crystal	symmetry	case	functional	remark	result	experiment
SnZrS2Se2	-	neutral vacancy on the Se sublattice in a sheet, 36-atom supercell, elemental reference states	PBE	-	E_form 0.41 eV	-
titanium monoselenide (001) surface	Pnma, no. 62	thickness t = 6.2 Å	PBEsol	-	specific surface energy 1.02 J m⁻²	-
BaMnCoAs2 (barium manganese cobalt arsenide)	I-4m2, no. 119	(100) face, thickness t = 4.0 Å	PBE	-	specific surface energy 0.81 J m⁻²	-
Hf3TiSe8	C2/m	sheet, 1 layer	LDA	-	WF 5.51 eV	-
PbCsBr2Cl	P4/mmm, no. 123	-	PBEsol	-	S-wave velocity of the polycrystalline material 1.420 km s⁻¹; θ_D from the mean sound velocity 139.8 K	-
sulphur (11-20) surface	Pm-3m, no. 221	thickness t = 8.9 Å	PBEsol	-	WF 5.08 eV	S (Fddd): work function 5.4 eV
TiSiN2O	Cm, no. 8	-	PBEsol	doubtful: it includes the strain energy of another functional's geometry	E_form -1.73 eV atom⁻¹	-
In2Ga3As5	I-4m2	(100) surface, 8.2 Å film	PBE	-	VBM depth below vacuum 4.76 eV	-
Sr3Ca5In2Bi2	Fmm2	-	PBE	-	volume 36.9 Å³/atom	-
rock-salt LaSe	Fm-3m	-	PBEsol	-	volume 27.3 Å³/atom	volume 27.65 Å³/atom (diffraction)
NbW2Si6 (niobium tungsten silicide)	C2/m, no. 12	-	LDA	-	near-Fermi-level density of states (DOS, window half-width ≈ 0.2 eV) 0.274 states/eV per atom	-
Ga4TeSe3	P3m1, no. 156	Br atom occupying a Se lattice site (site 2 of 3), 1 in every 12 substituted	PBEsol+D3(BJ)	doubtful: it includes the strain energy of another functional's geometry	substitution energy E_sub 0.51 eV	-
CdTe	P3m1	-	PBEsol	-	lattice parameter a 4.586 Å; cell parameter along the c axis 7.519 Å	-
Al3FeCo2Ni2	I4mm	neutral Co-on-Al antisite (site 1 of 3), 32-atom cell	PBEsol	-	average outward relaxation of the first-neighbor shell around the defect -0.014 Å; largest host-atom relaxation distance 0.082 Å	-
Ga5P2As2Sb	R3m, no. 160	-	PBE	-	E_form -0.29 eV atom⁻¹	-
InGa2AlO6 (indium gallium aluminum oxide)	R3, no. 146	Si atom occupying a Ga lattice site (site 2 of 2), 1 in every 8 substituted	RPBE	doubtful: it includes the strain energy of another functional's geometry	substitution energy E_sub -0.47 eV	-
Ru2ClBr5	Amm2, no. 38	-	rev-vdW-DF2	-	near-Fermi-level density of states (DOS, window half-width ≈ 0.4 eV) 0.596 states/eV per atom	-
In3GaTe2SeS	Cm	-	rev-vdW-DF2	-	enthalpy of mixing ΔH_mix from the Cm end members In4Te2SeS and Ga4Te2SeS -0.809 meV per atom	-
B33 NiZr (001) surface	-	thickness t = 4.0 Å	EAM (force field)	-	specific surface energy 2.06 J m⁻²	-
intermetallic LiAuSn (10-10) surface	P63/mmc, no. 194	thickness t = 12.3 Å	PET-OMAD-S (machine-learned potential)	-	specific surface energy 1.07 J m⁻²	-
SnSi3 (tin silicide)	R3m, no. 160	(11-20) face, d_slab = 8.1 Å, hydrogen termination	r²SCAN	-	excess energy per unit surface area vs. the bulk and free H2 molecules 0.107 J m⁻²	-
BST50	R3m, no. 160	neutral vacancy on the Ti sublattice (site 2 of 2), 30 atoms per supercell	optB88-vdW	-	calculated widest DOS gap near the Fermi level E_F 1.187 eV; calculated ε(lowest unoccupied) − ε(highest occupied) 0.141 eV	BaSrTi2O6 (alloy, Pm-3m): band gap 3.46 eV (film, optical absorption edge)
anti-NiAs-type niobium mononitride	-	-	AM05	-	near-Fermi-level density of states (DOS, window half-width ≈ 0.2 eV) 0.204 states/eV per atom; ⟨v_F⟩ 4.755 10⁵ m/s	-
Hg2PBr	R3m	(11-20) surface, 6.5 Å film	PBE	-	specific surface energy 0.04 J m⁻²	-